Simulation summary

the study of doping limits (r2SCAN, against HSE06's band edges) gives Be4ThO6 [I-42m] a p-type doping limit above the valence-band top of 0.66 eV.

r2SCAN gives a MoO3(1 0 1) slab [I-42d] a surface energy of 0.4 J/m².

PBEsol predicts that a B3CSc2(20-21) slab [P6/mmm] has a surface energy of 2.6 J/m².

r2SCAN gives an As5Lu3O12(3-1-21) slab [R3] a surface energy of 0.8 J/m².

r2SCAN predicts that an OsV(1 0 0) slab [Pm-3m] has a surface energy of 3.1 J/m².

r2SCAN predicts that a Ca2GaN4P(1 0 1) slab [I-4] (remark: may be polar) has a surface energy of 1.5 J/m².

an optimally tuned hybrid (PBE-based, with a spin-orbit correction) gives Mg2CdZn2S5 [Pmm2] a calculated excess of the least direct gap over the band gap, by the optimally tuned hybrid of 0.00 eV.

r2SCAN gives a B6V5(1 3 1) slab [Cmmm] a work function of 4.7 eV.

r2SCAN predicts that ordered Ga0.5Al0.5Sb [R3m] has a bulk modulus of 55 GPa.

r2SCAN gives BaO5SiSr2 [I4/mcm] a density of 5.22 g/cm³, an energy above competing phases of 5 meV/atom and a cohesive energy of 5.94 eV/atom.

r2SCAN+U gives 2H-BaMnO3 [P63/mmc] a largest atomic moment of 2.54 μB, a magnetisation of 0.00 T and a lead of parallel spins over the best other order of -106 meV per magnetic atom. Measurements on it find an ordered moment of 1.31 μB (for Mn, 1.7 K, neutron powder diffraction).

r2SCAN gives HfIn2Ru2 [I4/mmm] a formation energy of -0.4 eV per atom.